Computed values

Q: What does rSCAN give for α-quartz SiO2 in P3121?
A: The calculated direct gap Eg,dir is 6.805 eV.
Experiment gives SiO2 (P42/mnm) an optical gap of 8.75 eV (single crystal, 290 K, optical absorption threshold).

Task: estimate the DFT-LDA result for monoclinic SnGeSi2O8 in C2 (+2% uniaxial strain along [100]).
Answer: calculated direct gap Eg,dir 3.133 eV

Q: What does DFT (PBE) give for magnesium monoxide (+1.5% biaxial strain in the (111) plane)?
A: The calculated direct gap Eg,dir is 4.144 eV.
In the lab, unstrained MgO (Fm-3m) shows a band gap of 7.8 eV (direct).

Task: estimate the PBE0 result for hexagonal trisodium bismuthide in P6_3/mmc.
Answer: calculated direct gap Eg,dir 0.853 eV
In the lab, Na3Bi (bilayer (two triple layers), (001) oriented, P63/mmc) shows a band gap of 0.41 eV (few layers, film, 2 layers, 5 K, scanning tunnelling spectroscopy).

Q: What does HSE06 hybrid DFT give for monoclinic ordered Sn0.125Ge0.125Si0.75 in Pm (-0.75% uniaxial strain along [010]) (remark: doubtful: the step to a band edge, which was taken from another method's bands, may not hold here)?
A: The calculated direct gap Eg,dir is 0.839 eV.

Q: What does HSE06@PBE give for rhombohedral Ru4Ge3C in R3 (remark: doubtful: the step to a band edge, which was taken from another method's bands, may not hold here)?
A: The calculated direct gap Eg,dir is 0.568 eV.

Q: What does HSE06@PBE give for trigonal YLuAl2O6 in P-3m1 (+1.2% uniaxial strain along [0001])?
A: The calculated direct gap Eg,dir is 5.779 eV.

Task: estimate the HSE06@PBE result for orthorhombic RbKNb2O6 in Amm2.
Answer: calculated direct gap Eg,dir 3.767 eV

Task: estimate the HSE06@PBE result for rhombohedral Zr5SiN8 in R-3m (at 10 GPa).
Answer: calculated direct gap Eg,dir 2.074 eV

Q: What does PBE+D3 give for aluminium antimonide (+0.5% uniaxial strain along [111])?
A: The calculated direct gap Eg,dir is 1.425 eV.
Experimentally, unstrained AlSb (zincblende, F-43m) has a smallest direct gap of 2.32 eV (77 K, optical).

Task: estimate the DFT (PBE) result for In2AlAs3 in I-4m2 (on the lattice of In2AlP3).
Answer: calculated direct gap Eg,dir 0.775 eV

Q: What does HSE06@PBE give for pyrargyrite Ag3SbS3 in R3c (-0.8% biaxial strain in the (0001) plane)?
A: The calculated direct gap Eg,dir is 1.785 eV.

Q: What does HSE06 hybrid DFT give for Cd5Se2Te3 in I-4m2 (at 3 GPa)?
A: The calculated direct gap Eg,dir is 1.443 eV.

Task: estimate the HSE06 hybrid DFT result for cubic MgHgIn4S8 in F-43m (+4.5% biaxial strain in the (110) plane, other dimensions held).
Answer: calculated direct gap Eg,dir 1.426 eV

Task: estimate the PBE0 result for rhombohedral PbSnTe2 in R-3m.
Answer: calculated direct gap Eg,dir 1.303 eV

Task: estimate the r²SCAN+rVV10 result for half-Heusler titanium cobalt antimonide (at 2 GPa).
Answer: calculated direct gap Eg,dir 1.958 eV